Simulation summary

With PBE+D3(BJ), we obtain for tetragonal WAu<sub>2</sub>S<sub>4</sub> (P-42m, #111) ([110] axis strained uniaxially by +3%) a mean transverse normal strain of -1.095 %.
Calculations on trigonal Al<sub>5</sub>In<sub>2</sub>BN<sub>8</sub> (P3m1, #156) (external pressure of 3 GPa) with HSE06@PBE yield a calculated E<sub>gap</sub> of 2.1 eV.
With PET-OMAD-S+D3(BJ) (machine-learned potential), we obtain for Ta2O5 (Pmm2) (+1% biaxial strain in the (100) plane) a strain energy of 3.966 meV atom⁻¹ and an average in-plane stress (tensile positive) of 5.086 GPa.
Calculations on tetragonal GaSrLiP<sub>2</sub> (I-4m2, #119) ([110] axis strained uniaxially by -2%) with DFT (PBEsol) yield a strain energy of 2.091 meV atom⁻¹ and a uniaxial stress σ (positive in tension) of -1.710 GPa.
With HSE06@PBE, we obtain for a nanosheet of GaTe (fixed GaSe cell) a calculated E<sub>gap</sub> of 1.3 eV.
With DFT (r2SCAN), we obtain for cubic Sc<sub>2</sub>CdO<sub>4</sub> (Fd-3m, #227) (fixed CdIn<sub>2</sub>O<sub>4</sub> cell) a calculated smallest valence-to-conduction band gap at the same k-point of 2.897 eV.
Calculations on cubic Al<sub>3</sub>Cr (Pm-3m, #221) with DFT (r2SCAN) yield a calculated E<sub>gap</sub> of 0.0 eV.
With DFT (PBEsol), we obtain for Cs3Bi2 (C2/c) a mean atomic volume of 50 A^3/atom. In experiments on it, the volume is 50.91 Å³/atom (293 K, diffraction).
Calculations on orthorhombic ordered HgS<sub>0.5</sub>Se<sub>0.5</sub> (Pmm2, #25) (fixed Pb<sub>2</sub>SSe cell) with DFT (PBEsol) yield an average nearest-neighbor distance of 2.529 angstrom and a ⟨d⟩ from the Hg site to its 6 NNs of 3.071 angstrom.
With DFT (PBE), we obtain for rhombohedral PbSb<sub>2</sub>O<sub>6</sub> (R-3m, #166) a calculated E<sub>gap</sub> of 2.2 eV. When PbSb2O6 (P-31m) is measured, the optical gap is 3.54 eV (taking the edge as indirect, at an unstated temperature, by diffuse reflectance, on a powder).
Calculations on trigonal SiH (P-3m1, #164) (-3% biaxial strain parallel to (0001)) with r2SCAN+D3(BJ) (remark: doubtful) yield a unit-cell parameter c of 5.085 angstrom. In the lab, unstrained SiH (P-3m1) shows a = 3.83, c = 5.4 Å (diffraction).
Calculations on monoclinic NiPdPtFe (P2/m, #10) (ε = +4.5% along [100], all other strain components zero) with EAM (force field) yield a strain energy of 21.77 meV atom⁻¹ and a uniaxial stress σ (positive in tension) of 11.52 GPa.
Calculations on RbLaAsCl (R3m) (on the lattice of CsLaAsCl) with DFT (PBEsol) yield an average nearest-neighbor distance of 3.115 angstrom and a ⟨d⟩ from the Rb site to its 6 NNs of 3.539 angstrom.
With DFT (PBE), we obtain for fcc Ag a density of states within about 0.2 eV of the Fermi energy of 0.275 states/eV per atom, an average Fermi velocity of 13.94 10⁵ m/s, a G<sub>VRH</sub> of 29.08 GPa, a Young's modulus E in the Hill approximation of 79.05 GPa, an elastic modulus C<sub>11</sub> of 114.3 GPa and an elastic modulus C<sub>12</sub> of 82.96 GPa. Experiment gives it a shear modulus of 30.3 GPa (fcc), a Young's modulus of 76 GPa (fcc, 293 K), a C11 of 124 GPa (single crystal, 300 K) and a C12 of 93 GPa (single crystal, 300 K).
With DFT (PBE), we obtain for antifluorite Na<sub>2</sub>O (+0.8% biaxial strain parallel to (110)) a mean atomic volume of 15 A^3/atom. When unstrained Na2O (Fm-3m) is measured, the volume is 14.25 Å³/atom (diffraction).
With DFT-LDA, we obtain for SnS2 (I-42d) a volumetric mass density of 4.023 g/cm³, an average nearest-neighbor distance of 2.401 angstrom, an a of 5.377 angstrom, a unit-cell parameter c of 10.44 angstrom and a ⟨d⟩ from the Sn site to its 4 NNs of 2.401 angstrom. Measurements on SnS2 (α) find a density of 4.5 g/cm³.